DFT results

[rVV10] reedmergnerite (NaSi3BO8): enthalpy of formation = -2.73 eV/atom
[PBE+D3] rhombohedral BiFeO3 [R3c]: lattice constant a = 5.585 angstrom, unit-cell edge length c = 13.791 angstrom; vs experiment: a = 5.58, c = 13.872 Å (295 K, diffraction)
[HLE17] lorándite TlAsS2, at the r2SCAN+rVV10 geometry: theoretical bandgap energy = 2.06 eV; vs experiment: band gap 1.8 eV (lorandite)
[HISS] rock-salt CrN [Fm-3m], on the r2SCAN structure: theoretical bandgap energy = 2.23 eV
[DFT-PBE] LiInS2 [Pna21]: lattice constant a = 6.989 angstrom, cell parameter along the b axis = 8.149 angstrom; vs experiment: a = 6.874, b = 8.033, c = 6.462 Å (orthorhombic wurtzite-type (beta-NaFeO2 type), Pna21 setting, X-ray diffraction, on the paper's own axes)
[DFT-PBE] GdRh2 [Fd-3m]: μ_spin(Gd) = 6.99 Bohr magnetons
[B3LYP] matlockite-type BaClF [P4/nmm]: volume = 24.5 Å³/atom; vs experiment: volume 23.25 Å³/atom (diffraction)
[r²SCAN+rVV10] orthorhombic plumbous chloride: enthalpy of formation = -1.46 eV/atom; vs experiment: formation enthalpy -359.6 kJ/mol, or -1.242 eV/atom (PbCl2 structure)
[HSE06+D3] CdP4 [P21/c]: volume = 19.7 Å³/atom; vs experiment: volume 20.67 Å³/atom (diffraction)
[PBE+U] zinc manganese oxide (ZnMn2O4) [I41/amd]: theoretical minimum direct band gap = 1.42 eV; vs experiment: band gap 1.7 eV (spinel, p-type)
[revPBE+D3] Rb4Ge(P2S6)2 [C2/c]: volume = 26.5 Å³/atom; vs experiment: volume 27.35 Å³/atom (293 K, diffraction)
[r²SCAN+D3] eta-TiNi3: elastic modulus C33 = 420 GPa, elastic modulus C44 = 97.1 GPa, elastic modulus C66 = 117 GPa
[r²SCAN+D3] monocalcium gallate (CaGa2O4) [Pna21]: volume = 12.8 Å³/atom; vs experiment: volume 12.69 Å³/atom (diffraction)
[revPBE+D3] orthorhombic potassium tetrathioantimonate (remark: the highest polar mode's): Γ-point TO mode frequency = 363 cm-1
[r²SCAN0] C14 TiCr2 [P63/mmc]: lattice constant a = 5.529 angstrom, unit-cell edge length c = 7.724 angstrom; vs experiment: a = 4.932, c = 7.961 Å (MgZn2 type (C14), high-temperature form)
[DFT (LDA)] alpha-trilithium borate: enthalpy of formation = -2.52 eV/atom
[r²SCANh] YAg [Pm-3m]: enthalpy of formation = -0.31 eV/atom; vs experiment: formation enthalpy -53.6 kJ/mol
[PBE+D3] chalcopyrite copper gallium ditelluride [I-42d]: volume = 27.0 Å³/atom
[LAK] α-titanium: elastic modulus C33 = 213 GPa, elastic modulus C44 = 61.4 GPa, elastic modulus C66 = 52.1 GPa; vs experiment: C33 181 GPa (α (hcp), single crystal, 298 K), C44 46.7 GPa (hcp), C66 35.2 GPa (single crystal)
[HSE06+D3] CuV2S4 [Fd-3m]: lattice constant a = 9.769 angstrom; vs experiment: a = 9.808 Å (spinel)
[DFT-r2SCAN] L12 TiRh3: compressional wave velocity v_p = 6.43 km s⁻¹, transverse sound velocity = 3.63 km s⁻¹, Debye temperature θ_D = 495 K; vs experiment: Debye temperature 526 K (calorimetric)
[B3LYP] double perovskite barium gadolinium niobate [I4/m]: enthalpy of formation = -3.34 eV/atom
[vdW-DF-cx] Ta2AlC MAX phase: enthalpy of formation = -0.58 eV/atom
[vdW-DF2] cubic sodium chlorate: bulk modulus B = 30 GPa; vs experiment: bulk modulus 25.58 GPa (cubic, 298 K, adiabatic, from single-crystal constants, ultrasonic pulse)